First-principles data

compound, symmetry, system, method, remark, result, measured
Sr₂ZrSnO₆, "P4/mcc, no. 124", -, r2SCAN, doubtful, hole eff. mass (directional harmonic avg.) 2.279 mₑ, -
CrMnO₄, "Cmmm, no. 65", -, PET-OMat-S (machine-learned potential), without LO-TO splitting, maximum zone-center phonon frequency (no LO-TO splitting) 672 cm^-1, -
B2 CoAl, Pm-3m, -, LAK, -, cell volume per atom 12 Å³/atom, -
TaNbO5, Pmn21, -3% biaxial strain in the (001) plane, PBEsol, -, conduction-band effective mass 0.43 mₑ, -
Nb2WVO8, C2/m, +0.8% biaxial strain in the (100) plane, MACE-MPA-0 (machine-learned potential), not the ground state; doubtful: it relaxed to a cell whose proportions differ from the given one's by over 8%, cell volume per atom 12 Å³/atom, -
GaBN₂, "P6̄m2, no. 187", -, rev-vdW-DF2, -, cell volume per atom 13 Å³/atom, -
W₂TeO₉, "Cmmm, no. 65", -, PBE, -, cell volume per atom 15 Å³/atom, -
Hf₈Al₄CN₃, "P3̄m1, no. 164", +4.5% biaxial strain in the (0001) plane, PBE, -, calculated band gap Eg 0.0 eV, -
ferroelectric orthorhombic ZrO₂, -, -3.6% biaxial strain in the (100) plane, PBE, -, a-axis lattice constant 5.451 Å; lattice parameter b 4.915 Å; lattice constant c 4.944 Å; mass density 6.179 g/cm3; average nearest-neighbour interatomic distance 2.049 Å; shortest center-to-vertex distance in the Zr coordination polyhedron 2.016 Å, "ZrO2 (Pca21): a = 5.26, b = 5.068, c = 5.077 Å (diffraction, on the paper's own axes); unstrained ZrO2 (phase not stated): density 5.8 g/cm³ (fused material)"
MoAsI, "Pnma, no. 62", at 2 GPa, r2SCAN+rVV10, -, DOS near EF (about ±0.4 eV) 0.516 states/eV per atom, -
ZnCdSn₂O₆, "R3, no. 146", -, PBE, doubtful, hole eff. mass (directional harmonic avg.) 2.700 mₑ, -
ordered Sb₂S₁.₅Se₁.₅, "P2₁/m, no. 11", -, PBE+D3(BJ), -, conduction-band effective mass 0.39 mₑ, -
gamma-GaSe, R3m, -, GW (G0W0 from PBE), -, calculated minimum direct band gap 1.709 eV, band gap 2.0 eV
CsCl-type CsBr, -, -, PBE, -, cell volume per atom 41 Å³/atom, -
HfN, "P6₃/mmc, no. 194", -1.2% uniaxial strain along [0001], PET-OMAD-S (machine-learned potential), -, "ΔE vs. the undeformed cell 2.391 meV per atom; uniaxial stress (+ tensile, − compressive) -5.697 GPa", -
PbAl₂ZrO₆, "R32, no. 155", -, MACE-MPA-0 (machine-learned potential), -, lowest zone-center optical phonon frequency (negative if imaginary) -245.6 cm^-1, -
TiNiSi2, P4/mmm, -, rSCAN, -, calculated band gap Eg 0.0 eV, -
AlBNAs, "P6̄m2, no. 187", -, LDA, -, hole eff. mass (directional harmonic avg.) 0.147 mₑ, -
Bi3SbSe2Te4, -, "sheet, -0.75% biaxial strain in its plane", PBE+rVV10L, doubtful, electron affinity χ 4.7 eV, -
Hg₃S₂Se, "P3m1, no. 156", -, PBEsol, -, formation energy -0.2 eV per atom, -
PbTiO₃, "Amm2, no. 38", -, PBEsol, -, cell volume per atom 12 Å³/atom, "PbTiO3 (P4mm): volume 12.62 Å³/atom (298 K, diffraction)"
HfZr₂TiO₈, "I4̄2m, no. 121", -1.6% uniaxial strain along [001], PBE, doubtful, hole eff. mass (directional harmonic avg.) 1.708 mₑ, -
ZrTaNbN₃, "C2/c, no. 15", "+1% uniaxial strain along [001], other dimensions held", PBEsol, -, DOS near EF (about ±0.4 eV) 0.352 states/eV per atom, -
Lu₂Ni₃Si₅, "Ibam, no. 72", +2% uniaxial strain along [010], r2SCAN, -, calculated band gap Eg 0.0 eV, -
In₂GaAs₃, "Imm2, no. 44", +2.25% shear strain between [001] and [100], PET-OMat-S (machine-learned potential), -, ΔE vs. the undeformed cell 1.600 meV per atom; shear stress τ 0.827 GPa, -
In₃PSb₂, "P3m1, no. 156", -, PET-OMat-S (machine-learned potential), -, C44 17.22 GPa; isotropic Poisson ratio (VRH) 0.288; empirically estimated Vickers hardness 3.074 GPa; longitudinal wave velocity of the polycrystalline aggregate 3.633 km s⁻¹; polycrystalline transverse sound velocity 1.983 km s⁻¹; Debye temperature from elastic constants 205.1 K, -
Li8HfO6, R-3, +2.4% biaxial strain in the (11-20) plane, PET-OMAD-S+D3(BJ) (machine-learned potential), -, ΔE vs. the undeformed cell 6.154 meV per atom; direction-averaged in-plane stress σip (positive for tension) 4.748 GPa, -
CdS, "P6₃mc, no. 186", on the lattice of HgS, PBE, -, G_VRH 17.93 GPa; Young's modulus (Voigt–Reuss–Hill average) 47.53 GPa; C11 71.05 GPa; C12 35.99 GPa; C13 29.04 GPa, "unstrained CdS (P63mc): Young's modulus 45 GPa, C11 90.7 GPa, C13 46.2 GPa (single crystal, 298 K); unstrained CdS (hexagonal, P63mc): shear modulus 15 GPa (polycrystal, 293 K), C12 53.21 GPa (single crystal, 298 K)"
Al₂S₃, "R3̄c, no. 167", -, PBEsol, -, a-axis lattice constant 6.030 Å; lattice constant c 16.32 Å; mass density 2.911 g/cm3; average nearest-neighbour interatomic distance 2.373 Å, density 2.36 g/cm³ (γ)
AlN, "Fm3̄m, no. 225", -0.8% biaxial strain in the (111) plane, PBE+D2, -, lowest zone-center optical phonon frequency (negative if imaginary) 477.6 cm^-1, -
Cd₂SnSiO₆, "R3, no. 146", -, HSE06, -, calculated band gap Eg 3.3 eV, -
Co₃NiFe₄, "Im3̄m, no. 229", -, MACE-MPA-0 (machine-learned potential), without LO-TO splitting, maximum zone-center phonon frequency (no LO-TO splitting) 268 cm^-1, -